Calculated properties

Task: estimate the DFT-PBE result for the (11-20) CGeSi₂ surface (P3m1) (5.2 Å thick film).
Answer: mean distance to the nearest neighbour 2.005 Å, distance between the film's outermost nuclei 4.655 Å and shortest distance between two atoms 1.801 Å

Q: What does DFT (LDA) give for the (110) surface of Heusler MnRh2Sn (Fm-3m) (4.4 Å film)?
A: The density of states within about 0.2 eV of the Fermi level is 0.786 states/eV per atom, the spin polarisation near the Fermi level is 32.43 % and the largest spin moment on one atom is 3.651 μB.

Q: What does CHGNet 0.3.0 (machine-learned potential) give for the (111) fcc Ti surface (4.7 Å thick film)?
A: The surface energy is 0.64 J/m2.
Experimentally, Ti (phase not stated) has a mean surface energy of 1.7 J/m² (high temperature, printed temperature unit doubtful).

Q: What does MACE-MPA-0 (machine-learned potential) give for the neutral sulfur self-interstitial in MoS₄Ti (P-6m2) (supercell size: 24 atoms, reference: pure elements) (remark: doubtful: it includes the strain energy of another functional's geometry)?
A: The formation energy is 2.05 eV.

Q: What does MEAM (force field) give for MnFeNi2 (Pmmm) (remark: not the ground state)?
A: The lowest optical phonon at the zone centre (negative if imaginary) is 125.1 cm⁻¹.

Q: What does DFT-r2SCAN give for Co substituting for Ni in PtNiSi2 (Pmc21) (1 in 8) (remark: doubtful: it includes the strain energy of another functional's geometry)?
A: The substitution energy is -0.12 eV.

Q: What does revPBE give for the (010) alpha-AlHO₂ surface (7.1 Å thick film)?
A: The ionization potential is 6.36 eV.

Q: What does DFT-PBE give for the (11-20) AlBN₂ surface (P3m1) (5.7 Å thick film)?
A: The surface energy is 0.63 J/m2.

Q: What does PBE0@PBE give for the (001) BiS₂ surface (C2/m) (22.0 Å thick film)?
A: The calculated band gap is 2.47 eV.
In the lab, bulk BiS2 (C2/m) shows an optical gap of 1.1 eV (at an unstated temperature, by UV-Vis-NIR spectroscopy).

Q: What does DFT-PBEsol give for Mg6P3As (R-3m)?
A: The lattice constant a is 8.585 Å, the lattice constant c is 10.28 Å, the density is 2.381 g/cm³, the mean distance to the nearest neighbour is 2.593 Å and the mean distance from P to its 6 nearest neighbours is 2.593 Å.

Q: What does DFT-PBE give for a neutral carbon-site vacancy (next to 3 Ti and 3 W) in C₄Ti₃W (R-3m) (supercell size: 32 atoms, reference: pure elements)?
A: The formation energy is 0.08 eV.

Q: What does DFT-r2SCAN give for a neutral tellurium-site vacancy (next to 3 Cd and 1 Zn) in CdTe₂Zn (R3m) (supercell size: 28 atoms, reference: pure elements)?
A: The formation energy is 2.26 eV.